{"formula": "trigonal CaScAg2Pb2", "sg": "P-3m1", "xc": "DFT-r2SCAN", "ΔEf [eV/atom]": -0.38}
{"formula": "triclinic BiSb3P4Se4", "sg": "P1", "xc": "vdW-DF-cx", "remark": "doubtful", "harmonic average of the effective mass of holes over crystal directions [m0]": 0.631}
{"formula": "orthorhombic Ba4SeTe3", "sg": "Pmmm", "case": "external pressure of 4.5 GPa", "xc": "DFT-PBEsol", "remark": "doubtful", "mean high-frequency relative permittivity": 6.716, "n_avg (long-wavelength limit, mean over directions)": 2.591}
{"formula": "orthorhombic FeB", "sg": "Cmcm", "case": "biaxially strained by -1.2% in the (001) plane", "xc": "r2SCAN+rVV10", "magnetization M [μ_B/atom]": 0.93, "experiment": "FeB (Pnma): net moment 0.55 μB/atom (from magnetic isotherms, on a polycrystal)"}
{"formula": "tetragonal Cu2Co2PtNi", "sg": "P4/mmm", "xc": "DFT-r2SCAN", "N(E) within ~0.2 eV of EF [states/eV per atom]": 0.699, "near-EF spin polarization [%]": -53.72, "largest on-site spin moment [Bohr magnetons]": 2.049}
{"formula": "rhombohedral K2LiP", "sg": "R3m", "xc": "DFT-HSE06", "remark": "doubtful: it relaxed to a cell whose proportions differ from the given one's by over 8%", "ΔEf [eV/atom]": -0.34}
{"formula": "RbAuSeS2", "sg": "C2/c", "xc": "DFT-r2SCAN", "electron effective mass m* [m0]": 0.61}
{"formula": "antifluorite Li2O", "case": "biaxially strained by +1.6% in the (110) plane", "xc": "DFT-r2SCAN", "crystal density [g/cc]": 2.024, "mean nearest-neighbor separation [Å]": 1.982, "shortest bond length from Li to its first coordination sphere [Å]": 1.982, "first-shell Li bond distance (max.) [Å]": 2.012, "out-of-plane strain normal to (110) [%]": -0.650, "experiment": "unstrained Li2O (Fm-3m): density 2.013 g/cm³ (given as specific gravity)"}
{"formula": "cubic TiMn2Ga", "sg": "Fm-3m", "case": "biaxially strained by -2.4% in the (001) plane", "xc": "DFT-r2SCAN", "remark": "doubtful", "lowest zone-center optical phonon frequency (negative if imaginary) [1/cm]": 172.1}
{"formula": "thortveitite-type In2Ge2O7", "sg": "C2/m", "case": "+2.4% shear strain between [100] and [010]", "xc": "GLLB-SC", "calculated Eg [eV]": 4.43, "experiment": "unstrained In2Ge2O7 (C2/m): band gap 4.43 eV"}
{"formula": "orthorhombic YRhIn2", "sg": "Cmcm", "xc": "HISS", "calculated Eg [eV]": 0.00}
{"formula": "cubic BNbO4", "sg": "F-43m", "xc": "BLYP", "isotropic shear modulus μ (Hill approximation) [GPa]": 34.78, "VRH Young's modulus [GPa]": 95.32, "second-order elastic constant C11 [GPa]": 153.9, "second-order elastic constant C12 [GPa]": 106.6, "second-order elastic constant C44 [GPa]": 45.08}
{"formula": "trigonal Cu2ZrP2", "sg": "P-3m1", "xc": "DFT (LDA)", "lowest zone-center optical phonon frequency (negative if imaginary) [1/cm]": 111.7}
{"formula": "tetragonal HfIr2Si2", "sg": "I4/mmm", "xc": "DFT-PBEsol", "ΔEf [eV/atom]": -0.88}
{"formula": "tetragonal Ga3Al2N2As3", "sg": "I-4m2", "xc": "DFT-PBEsol", "second-order elastic constant C44 [GPa]": 63.88, "polycrystalline Poisson's ratio ν (Hill average)": 0.287, "Vickers hardness (empirical model) [GPa]": 7.430, "longitudinal sound velocity vl (polycrystalline) [km s⁻¹]": 5.744, "polycrystalline shear wave velocity [km s⁻¹]": 3.140, "elastic Debye temperature θD [K]": 404.1}
{"formula": "TaCo", "sg": "Pm-3m", "case": "on the lattice of VCo", "xc": "DFT-HSE06", "remark": "without LO-TO splitting", "maximum zone-center phonon frequency (no LO-TO splitting) [1/cm]": 276}